Computed values

* GaAlN<sub>2</sub> in P3m1, (11-20) surface plane, film thickness 4.8 Å: PBEsol (remark: doubtful: it includes the strain energy of another functional's geometry) surface energy 2.23 J/m2
* GeO2 in I41/amd, (001) surface, 9.1 Å film: RPBE work function 6.46 eV [experimental value: GeO2 (rutile, P42/mnm): work function = 5.5 eV]
* SrCeO<sub>3</sub> in P3m1, (11-20) surface plane, film thickness 3.9 Å: PBE ionization potential 4.46 eV
* Au<sub>2</sub>Cu in P-3m1, (0001) surface plane, film thickness 6.6 Å: WC work function 4.91 eV
* ScYN<sub>2</sub> in P4/mmm, (110) surface plane, film thickness 4.7 Å: PBE ionization potential 2.84 eV
* fcc Ru, (111) surface plane, film thickness 19.8 Å: revPBE density of states within about 0.2 eV of the Fermi level 1.248 states/eV per atom
* SiO2 in C2, neutral O vacancy (site 3 of 5), 24-atom cell, Si-rich: r²SCAN+D3(BJ) (remark: doubtful: it includes the strain energy of another functional's geometry) formation energy 1.63 eV
* Sc<sub>2</sub>InY<sub>2</sub>N<sub>5</sub> in Immm: PBEsol lattice constant a 3.303 Å, lattice constant b 4.671 Å, lattice constant c 16.52 Å, density 5.898 g/cm³, mean distance to the nearest neighbour 2.290 Å, shortest distance between two atoms 2.245 Å
* CdAl<sub>5</sub> in P2/m, (001) surface plane, film thickness 14.4 Å: WC (remark: doubtful: it includes the strain energy of another functional's geometry) surface energy 0.90 J/m2
* Pb6ZnSnSe3Te5 in Amm2: GFN1-xTB (tight binding) volume 27.4 Å³/atom
* SnSiC<sub>2</sub> in P3m1, phosphorus-for-silicon substitution (site 1 of 2), 1 out of 8: LDA (remark: doubtful: it includes the strain energy of another functional's geometry) substitution energy 1.95 eV
* CoNiSi4 in I41/amd: PBEsol formation energy -0.56 eV/atom
* GaAl<sub>2</sub>SbAs<sub>2</sub> in P3m1, (11-20) surface plane, film thickness 8.4 Å: rev-vdW-DF2 ionization potential 5.16 eV
* LiAgF<sub>2</sub> in I-42d, (110) surface plane, film thickness 9.2 Å: HSE06@PBE electron affinity 4.19 eV
* TiTe<sub>2</sub> in Fd-3m, (001) surface plane, film thickness 10.8 Å: PBE work function 4.93 eV [experimental value: TiTe2 (1T-CdI2 type, P-3m1): work function = 5.5 eV ((001) face, very-low-energy electron diffraction)]
* TaWMo in Fmm2, (100) surface plane, film thickness 7.9 Å: PBEsol density of states within about 0.2 eV of the Fermi level 0.979 states/eV per atom
* γ-CuCl, (110) surface plane, film thickness 13.4 Å: PBE (remark: doubtful: the cells may differ in a second way, such as a distortion that only some of them made, so their differences needn't come from the stated change) mean distance to the nearest neighbour 2.248 Å, distance between the film's outermost nuclei 12.11 Å, shortest distance between two atoms 2.219 Å
* HfSnS<sub>2</sub>Se<sub>2</sub> in P2/m: LDA (remark: doubtful: it includes the strain energy of another functional's geometry) formation energy -0.89 eV/atom
* AlBNP in P-6m2, neutral antisite boron on the phosphorus sublattice, 48-atom cell, chemical potentials of the pure elements: PBE+D3(BJ) formation energy 2.23 eV
* Cs<sub>2</sub>TeSeO<sub>8</sub> in I-4m2: r2SCAN calculated band gap 0.00 eV
* TaWMo4P6 in Pmm2, neutral P vacancy (site 3 of 4), 24-atom cell, from the pure elements: SevenNet-0 (machine-learned potential) formation energy 2.36 eV
* Sr<sub>2</sub>HfTiO<sub>6</sub> in I4/m: LDA (remark: doubtful) hole mass (harmonic mean over directions) 2.069 m_e
* Janus SnSSe in P3m1, sheet, 2 layers: PBE+D3(BJ) (remark: doubtful) electron affinity 5.04 eV
* Mo2S3Se in P21/m, Te substituting for Se, 1 in 4: HSE06@PBE calculated widest gap near the Fermi level 1.215 eV, calculated gap between filled and empty levels 1.215 eV [experimental value: Mo2S3Se (alloy, P63/mmc): optical gap = 1.79 eV (1 layer, photoluminescence)]